First-principles data

DFT (PBEsol) run on ZnGa2STe2Se [P1, No. 1], +1.6% (100) biaxial strain finished: atomic volume = 26.4 Å³/atom
DFT (PBEsol) run on Sr3Al2O6 [I4/mmm] finished: atomic volume = 12.8 Å³/atom
GFN1-xTB (tight binding) run on rock-salt PbSe [Fm-3m], -2.4% uniaxial strain along [111] finished: atomic volume = 25.9 Å³/atom [observed: unstrained PbSe (Fm-3m): volume = 28.71 Å³/atom (diffraction)]
GAM run on InGa3AsSb3 [P3m1, No. 156] finished: atomic volume = 31.6 Å³/atom
HSE06 hybrid DFT run on CaIn4Bi2 [C2/m] finished: atomic volume = 28.4 Å³/atom
OFR2 run on Ta2W3 [R-3m, No. 166] finished: atomic volume = 16.4 Å³/atom
optB88-vdW run on CaBi2ZrO6 [R-3, No. 148] finished: atomic volume = 15.4 Å³/atom
DFT (PBEsol) run on CdGe3C2 [P3m1], at 5 GPa finished: atomic volume = 15.6 Å³/atom
DFT (PBEsol) run on AgCuAl2O4 [P-6m2, No. 187] finished: atomic volume = 10.4 Å³/atom
r2SCAN meta-GGA run on B4PAsSb2 [R3m] finished: atomic volume = 15.4 Å³/atom
r2SCAN+D3(BJ)-ATM run on InGa6P7 [Imm2, No. 44] finished: atomic volume = 20.8 Å³/atom
MACE-MPA-0 (machine-learned potential) run on Zr5Te [Cmmm, No. 65], at 8 GPa finished: atomic volume = 20.8 Å³/atom
PET-OMAD-S (machine-learned potential) run on Hg2Zn4SeTe5 [P3m1, No. 156] finished: atomic volume = 29.1 Å³/atom
HSE06 hybrid DFT run on Nb2VRh [P4/mmm, No. 123], +4.5% (001) biaxial strain finished: atomic volume = 16.3 Å³/atom
MS-B86bl run on Ti2PdSi2 [P4/mbm, No. 127] finished: atomic volume = 14.8 Å³/atom
DFT (PBEsol) run on SnPbAuBr7 [P1, No. 1] finished: atomic volume = 31.0 Å³/atom